DFT results

According to r²SCAN, FeCo in R-3m has a largest local moment of 2.99 μB, a net magnetization of 2.38 T, an abs(P(EF)) of 57 % and a ferromagnetic stabilization energy relative to the lowest competing magnetic order of 225 meV per magnetic atom. When FeCo (CuZn type, Pm-3m) is measured, the ordered moment is 3 μB (for Fe, ordered state). When FeCo (phase not stated) is measured, the saturation magnetisation is 2.4 T (approximate value, 50% Co). According to r²SCAN, Sr4V3O10 in I4/mmm has a mean atomic volume of 12.1 A^3/atom. According to r²SCAN, a (010)-oriented ScNi4Si surface in Cmmm (nonmagnetic calculation) has a surface formation energy of 2.14 J/m^2. At the r²SCAN level, AgCd3 in P-6m2 shows an E_f of -0.03 eV atom⁻¹. In the lab, AgCd3 (P63/mmc) shows a formation enthalpy of -20 kJ/mol (298 K). According to r²SCAN, Fe6CoSi in P4/mmm has an E_f of -0.15 eV atom⁻¹. According to r2SCAN+U, Fe2O(PO4) in C2/c has a mean atomic volume of 11.2 A^3/atom. Experimentally, it has a volume of 11.10 Å³/atom (diffraction). At the r²SCAN level, hexagonal lithium borohydride in P63mc shows a density of 0.66 g cm⁻³, an energy relative to competing phases of 35 meV per atom and an atomization energy per atom of 3.19 eV atom⁻¹. Measurements on LiBH4 (orthorhombic, Pnma) find a density of 0.66 g/cm³. According to r2SCAN+rVV10, a (111)-oriented FeIr5 surface in Cmmm has a surface formation energy of 3.24 J/m^2. At the HSE06 level, ErBO3 in C2/c shows a mean atomic volume of 10.6 A^3/atom. In the lab, it shows a volume of 10.79 Å³/atom (293 K, diffraction). According to r²SCAN, a (101)-oriented ScTi2Ga4 surface in I4/mmm has a surface formation energy of 1.46 J/m^2. According to r²SCAN, a (01-13)-oriented NaAlPH surface in P3m1 has a surface formation energy of 0.77 J/m^2. According to r²SCAN, CoMnN2 in R3m has a largest local moment of 2.06 μB, a net magnetization of 0.00 T and an abs(P(EF)) of 65 %. At the r²SCAN level, Zn2AsI in I-42d shows a computed band gap of 1.81 eV. At the r²SCAN level, TlCu2Se2S in Cmc21 shows a net spin moment of 0.00 μ_B/atom. According to r2SCAN+U, CdFe(SO4)2 in C2/m has a mean atomic volume of 12.4 A^3/atom. At the PBEsol+DMFT at 600 K with a fixed double counting, paramagnetic level, Lu6Ni2Ga in Immm shows a DMFT spectral gap in the paramagnetic state of 0.0 eV, a ratio of the DMFT effective mass to the band mass of 1.03, a DMFT Sommerfeld coefficient Cel/T per formula unit of 17.9 mJ/(mol K²), a largest equal-time local moment ⟨m_z²⟩^(1/2) from dynamical mean-field theory (DMFT) of 1.02 μB and a maximum single-axis long-lived local moment of the paramagnetic phase from DMFT of 0.03 μB. At the r²SCAN level, NbP (niobium phosphide) in I41md shows a modulus of rigidity of 117 GPa and an E of 292 GPa. At the r²SCAN level, Fe8Ir in I4/mmm shows a largest local moment of 2.88 μB, a net magnetization of 2.39 T, an abs(P(EF)) of 53 % and a ferromagnetic stabilization energy relative to the lowest competing magnetic order of 262.4 meV per magnetic atom. At the r²SCAN level, a (101)-oriented PrPd2Si surface in Pnma shows a work function Φ of 2.83 eV. According to r2SCANh, Zr3GeO8 in I-42m has a computed band gap of 5.52 eV. According to r²SCAN, a (111)-oriented Heusler Ni2TaGa surface (nonmagnetic calculation) has a surface formation energy of 2.10 J/m^2. At the r²SCAN level, wolframite-type MgWO4 in P2/c shows a modulus of rigidity of 67 GPa and an E of 175 GPa. According to HSE06, CaMg2P2 in P-3m1 has a computed direct band gap of 3.19 eV. At the r²SCAN level, a (10-14)-oriented ilmenite nickel(II) titanate surface shows an E_vac − E_VBM of 6.56 eV. At the r²SCAN level, Sc5ZrCo4 in Cm shows a modulus of rigidity of 33 GPa and an E of 86 GPa. According to r²SCAN, Ti3O5 (trititanium pentoxide) in C2/m has a bulk modulus K of 181 GPa. At the r²SCAN level, Mn4Co8GaSi3 in R-3m shows a bulk modulus K of 227 GPa. At the AFQMC on cohesion (with the RPA's size correction) level, ZnIn2SnO6 in R3 shows an AFQMC atomization energy per atom of 4.468 eV atom⁻¹ and a correlation share of E_coh of 45 %. At the the RPA on formation and cohesion (on r2SCAN's orbitals) level, Sc2Ir6C in Fm-3m shows an E_coh (RPA) of 7.11 eV atom⁻¹ and a random-phase-approximation (RPA) formation energy of -0.612 eV atom⁻¹. According to derived from diffusion Monte Carlo on cohesion (with LDA's fixed nodes) and from the RPA on formation and cohesion (on r2SCAN's orbitals), MgS2O7 (magnesium pyrosulfate) in P-1 has a RPA underestimate of E_coh of 0.27 eV atom⁻¹. According to r²SCAN, the (110) surface of GdCo2B6 in Immm has a work function Φ of 3.53 eV. According to the RPA on a reaction (on r2SCAN's orbitals), Sr2MgH6 in P-3m1 has a ΔE_RPA for H2 evolution of 0.88 eV per molecule.